DFT results

1. Ca3AlO (Pm-3m): SOGGA bulk modulus 55 GPa
2. BaRaSe2 (Pmmm, No. 47), (3+3) SL: GGA-PBEsol theoretical band gap 1.9 eV
3. NiAg5 (Cmmm, No. 65), (001) biaxial strain, ε_∥ = +1.5%, ε_⊥ = 0: r2SCAN meta-GGA (remark: without LO-TO splitting) highest zone-center phonon 169 cm-1
4. ordered CdSe0.75Te0.25 (Cmmm, No. 65): SevenNet-l3i5 (machine-learned potential) volume 25 Å³/atom
5. L21 YAu2In: PBEsol+SOC theoretical band gap 0.0 eV
6. Ti2TaAl3 (Pmmm): GGA-PBEsol theoretical band gap 0.0 eV
7. Sc3Hf2AlRh6 (Immm): GGA-PBEsol density of states within about 0.4 eV of the Fermi level 0.585 states/eV per atom, highest zone-centre vibration of the computed cell 289.0 cm⁻¹
8. Ni2Sn3 (P-3m1, No. 164): vdW-DF2 volume 23 Å³/atom
9. Al4N2AsSb (Pmm2, No. 25): HSE06 hybrid DFT lowest optical phonon at the zone centre (negative if imaginary) 69.32 cm⁻¹
10. CdZnHg4Se4Te2 (Cm, No. 8), P = 4 GPa: HSE06 hybrid DFT theoretical band gap 0.6 eV
11. ScPtPdIn (F-43m, No. 216): HSE06 hybrid DFT lowest optical phonon at the zone centre (negative if imaginary) 79.03 cm⁻¹
12. Ba2Ag2SeTeF2 (P4mm): r²SCAN+D3(BJ)-ATM volume 23 Å³/atom
13. TiRu2Ge (P4/mmm, No. 123): PET-OMAD-S (machine-learned potential) volume 14 Å³/atom
14. Ca2BiSbO6 (R3): DFT-LDA (remark: doubtful: it includes the strain energy of another functional's geometry) formation energy -2.5 eV/atom
15. beta-germanium nitride, +2.4% shear deformation between [1-100] and [11-20]: EV93 mean electronic relative permittivity 4.795, long-wavelength refractive index (mean over directions) 2.190 [experimental value: unstrained Ge3N4 (Fd-3m): refractive index = 2.4 (Brillouin scattering combined with laser ultrasonics)]
16. SrLaCu2P2 (P-3m1, No. 164), keeping the SrLaPt2P2 lattice: rSCAN density of states within about 0.2 eV of the Fermi level 0.331 states/eV per atom
17. LaPdAs (I41md, No. 109): GGA-PBEsol volume 22 Å³/atom
18. Ti2V2GeSi (P4mm): LAK density of states within about 0.2 eV of the Fermi level 0.519 states/eV per atom
19. RuRhPbO6 (P312, No. 149), P = 8 GPa: HSE06 hybrid DFT magnetic moment 0.3 μB/atom
20. TiRuPtAl (P4mm, No. 99): GGA-PBEsol (remark: without LO-TO splitting) highest zone-center phonon 391 cm-1
21. Y2CuAgSn (Amm2, No. 38): r²SCAN+SOC volume 22 Å³/atom
22. La4Y4Bi3Sb (I4mm, No. 107): r²SCAN+SOC theoretical band gap 0.0 eV
23. 2H-ScCuO2: optB88-vdW volume 13 Å³/atom [experimental value: volume = 12.74 Å³/atom (290 K, diffraction)]
24. SrSnTe2 (R-3m, No. 166): GGA-PBEsol hole mass (harmonic mean over directions) 0.310 m_e, shear modulus (Hill average) 22.71 GPa, Young's modulus (Hill average) 57.34 GPa, elastic constant C11 67.34 GPa, elastic constant C12 18.61 GPa
25. ordered Sn0.75Si0.25O2 (Immm, No. 71): r2SCAN meta-GGA (remark: without LO-TO splitting) highest zone-center phonon 829 cm-1
26. Ga2SiTe (I-42d, No. 122), uniaxial strain ∥ [001]: -1%: r2SCAN meta-GGA lattice constant a 5.926 Å, lattice constant c 11.71 Å, density 4.767 g/cm³, mean distance to the nearest neighbour 2.482 Å, shortest distance from Ga to its first shell of neighbours 2.397 Å, longest distance from Ga to its first shell of neighbours 2.397 Å
27. Sn2STe3 (Cm): SCAN+rVV10 theoretical band gap 0.0 eV
28. Cu2HgSnSe3Te (Cm, No. 8): HSE06 hybrid DFT volume 26 Å³/atom
29. BaPdZnIn (R3m), on the lattice of BaAuZnIn: GGA-PBEsol lowest optical phonon at the zone centre (negative if imaginary) 55.87 cm⁻¹
30. strontium metasilicate (R3m, No. 160), keeping the SrCO3 lattice: HSE06 hybrid DFT mean distance to the nearest neighbour 1.727 Å, mean distance from the Si site to its 3 nearest neighbours 1.542 Å
31. Ta2AgCu5 (P4/mmm, No. 123): r2SCAN meta-GGA density 11.99 g/cm³, mean distance to the nearest neighbour 2.589 Å, lattice constant a 4.260 Å, lattice constant c 6.010 Å, mean distance from the Cu site to its 12 nearest neighbours 2.728 Å
32. FeGa (Cmcm, No. 63): GGA-PBEsol (remark: not the ground state) density of states within about 0.2 eV of the Fermi level 0.941 states/eV per atom, mean Fermi velocity 2.628 10⁵ m/s, spin polarisation near the Fermi level -55.48 %, largest spin moment on one atom 1.929 μB